Simulation summary

| formula | symmetry | system | theory | remark | result | measured |
|---|---|---|---|---|---|---|
| CsCl-type LuPd | Pm-3m | - | DFT-PBEsol | - | magnetic moment 0.0 μB per atom | - |
| thallium arsenic selenide | R3m, No. 160 | - | B3LYP | it relaxed far from the starting structure | shear modulus of a randomly oriented polycrystal 1.20 GPa; isotropic Young's modulus 3.32 GPa; Poisson's ratio (polycrystalline average) 0.382; stiffness matrix element C11 8.5 GPa; stiffness matrix element C12 3.7 GPa; stiffness matrix element C13 4.3 GPa | C11 = 33.9 GPa (acoustic velocity) |
| LiGaO2 | Pna21 | on the r2SCAN+rVV10 structure | DFT (r2SCAN) | - | electronic dielectric constant 3.11 | electronic permittivity = 3.027 (along a, ellipsometry) |
| BiMnO3 | C2/c | - | DFT (LDA) | - | V/N 11 Å3/atom | - |
| otavite (cadmium carbonate) | R-3c, No. 167 | - | r2SCAN+D4 | - | stiffness matrix element C33 109 GPa; stiffness matrix element C44 37.4 GPa; stiffness matrix element C66 47.1 GPa | - |
| K3NaSn3Se8 | P4/nbm | - | LAK | - | V/N 32 Å3/atom | - |
| ZnS2 | Pa-3 | - | HSEsol | - | theoretical lowest direct bandgap 2.72 eV | - |
| B20 chromium monosilicide | - | - | optB88-vdW | - | V/N 12 Å3/atom | volume = 12.33 Å³/atom (diffraction) |